mBJ predicts that rhombohedral NaBiTi<sub>2</sub>O<sub>6</sub> (sodium bismuth titanate) (#146) (biaxially strained by -1.2% in the (0001) plane) has an effective mass of electrons of 1.61 m_0.
r2SCAN gives AlPTe2Se2 (P1) an effective mass of electrons of 0.59 m_0.
rev-vdW-DF2 predicts that trigonal Sn<sub>2</sub>GeSe<sub>6</sub> (#164) has a lowest ω<sub>opt</sub>(Γ) (< 0 if imaginary) of 18.44 1/cm.
r2SCAN gives Ba3Sn2O7 (Cmmm) (-2.4% biaxial strain in the (100) plane) a strain energy per atom of 9.283 meV per atom and an average in-plane stress (tensile positive) of -3.917 GPa.
PET-OMat-S+D3(BJ) (machine-learned potential) gives monoclinic Mg<sub>3</sub>Cd<sub>3</sub>S<sub>2</sub>Te<sub>4</sub> (#6) a formation energy per atom of -0.70 eV atom⁻¹.
HSE06 predicts that Pb2Hg2SeTe3 (P-4m2) has a mass density of 6.734 g/cm3, a nearest-neighbor distance averaged over all atoms of 2.910 Å, a unit-cell edge length a of 4.688 Å, a c of 14.33 Å and a ⟨d⟩ from the Hg site to its 4 NNs of 2.791 Å.
PET-OMAD-S+D3(BJ) (machine-learned potential) predicts that triclinic LuY<sub>3</sub>S<sub>4</sub>Te<sub>2</sub> (#2) (P-1 ordered phase, 36% dissimilar pairs) has a mean atomic volume of 27.3 Å³ per atom.
PBEsol predicts that tetragonal FeGe<sub>2</sub> (iron digermanide) (#140) ([110], [001] shear strain component = +3%) has a magnetic moment per atom of 0.36 μB per atom.
PET-OMat-S (machine-learned potential) predicts that monoclinic AlLiSiGeO<sub>6</sub> (#3) (+1% biaxial strain in (010), no Poisson relaxation) has a strain energy per atom of 2.206 meV per atom and an average in-plane stress (tensile positive) of 2.456 GPa.
PBEsol predicts that hexagonal Pb<sub>5</sub>Se<sub>4</sub>Te (#194) has a mean atomic volume of 36.3 Å³ per atom.
PBEsol predicts that wurtzite magnesium telluride has a mean atomic volume of 33.4 Å³ per atom. Measurements on MgTe (P63mc) find a volume of 33.00 Å³/atom (diffraction).
r2SCAN predicts that Ti2FeIr2CuGa2 (I-4) (remark: doubtful: it includes the strain energy of another functional's geometry) has a formation energy per atom of -0.55 eV atom⁻¹.